Computed values

At the PBE+D3(BJ) level, SnSeTe in P6₃mc (pressure: 1 GPa) shows a volume per atom of 26.7 Å³/atom. According to PET-OMAD-S (machine-learned potential), Os₄LaSb₁₂ in Im3̄ has a volume per atom of 23.7 Å³/atom. When PtGe (Pnma) is measured, the volume is 16.14 Å³/atom (diffraction). According to PBEsol, PtGe in F-43m (remark: doubtful) has a volume per atom of 21.4 Å³/atom. At the Stillinger-Weber (force field) level, Zn₃SSeTe in P3m1 (-0.75% biaxial strain parallel to (0001)) shows a volume per atom of 23.7 Å³/atom.